Calculated properties

We ran r²SCAN on SrScSb (P4/nmm) and found that its resistivity times mean free path, ρλ (along c) is 44.06 10⁻¹⁶ Ω m².

When Rb2AgCl7 (rubidium silver chloride) (I4/mmm) is calculated with r²SCAN, the volume is 29.9 Å³/atom.

When Hf2PdPt3 (P4mm) is calculated with r²SCAN, the calculated band gap is 0.00 eV.

When MoCaO4 (I41/a) is measured, a = 5.226, c = 11.43 Å (scheelite, 298 K, X-ray diffraction) and the density is 4.35 g/cm³. We ran r²SCAN on scheelite-type MoCaO4 (I41/a) and found that its lattice constant a is 5.226 Å, its lattice constant c is 11.38 Å, its density is 4.274 g/cm³, its mean distance to the nearest neighbour is 1.888 Å and its mean distance from Ca to its 8 nearest neighbours is 2.454 Å.

As measured, unstrained In2O3 (cubic bixbyite, Ia-3) has a highest zone-centre phonon of 636.2 cm⁻¹ (single crystal, 10 K, Raman spectroscopy). When In2O3 (indium oxide) (Pbcn) (biaxially strained by +3% in the (010) plane, cell otherwise fixed) is calculated with HSE06 (remark: without LO-TO splitting), the highest zone-center phonon frequency is 571 cm-1.

We ran GGA-PBEsol on hexagonal Mg3BN3 (ε_biax = -0.75% in the (0001) plane) and found that its calculated band gap is 1.37 eV.

In the lab, NaS (R-3m) shows a volume of 26.23 Å³/atom (diffraction). We ran r²SCAN on NaS (sodium sulfide) (P-1) and found that its volume is 24.1 Å³/atom.

We ran HSE06 on the Mg-Zr-Ga compound MgZr2Ga (P4/mmm) and found that its lowest optical phonon at the zone centre (negative if imaginary) is 149.0 cm⁻¹.

When ZnV2O6 (zinc vanadium oxide) (C2) (ε_biax = -0.75% in the (100) plane) is calculated with GGA-PBEsol (remark: doubtful), the mean in-plane stress, positive in tension is -0.935 GPa.

When InAuAs2 (P2/m) is calculated with PET-OMat-S (machine-learned potential), the formation energy is -0.08 eV/atom.

When AlGaNAs (R3m) (lattice parameters set to GaAlNP values) is calculated with r2SCAN+SOC, the density of states within about 0.2 eV of the Fermi level is 0.091 states/eV per atom.

When the Zn-Cu compound Zn3Cu (Pmmm) is calculated with r²SCAN, the density is 8.164 g/cm³, the mean distance to the nearest neighbour is 2.601 Å, the lattice constant a is 2.784 Å, the lattice constant b is 3.520 Å, the lattice constant c is 5.390 Å and the mean distance from the Zn site to its 12 nearest neighbours is 2.665 Å.

When Pb3MgSe4 (lead magnesium selenide) (P4/mmm) is calculated with HSE06, the calculated band gap is 0.70 eV.

We ran HSE06 on W6IrAl (Pm-3) and found that its bulk modulus is 310 GPa.

We ran LDA on TiSnO4 (titanium tin oxide) (I-4m2) and found that its energy of mixing from TiO2 and SnO2 in the I41/amd structure is 41.72 meV/atom.

In experiments on LaNi (Cmcm), a = 3.907, b = 10.81, c = 4.396 Å (on the paper's own axes). We ran r²SCAN on LaNi (Cmcm) and found that its lattice constant a is 3.818 Å, its lattice constant b is 11.02 Å, its lattice constant c is 4.323 Å, its density is 7.218 g/cm³ and its mean distance to the nearest neighbour is 2.827 Å.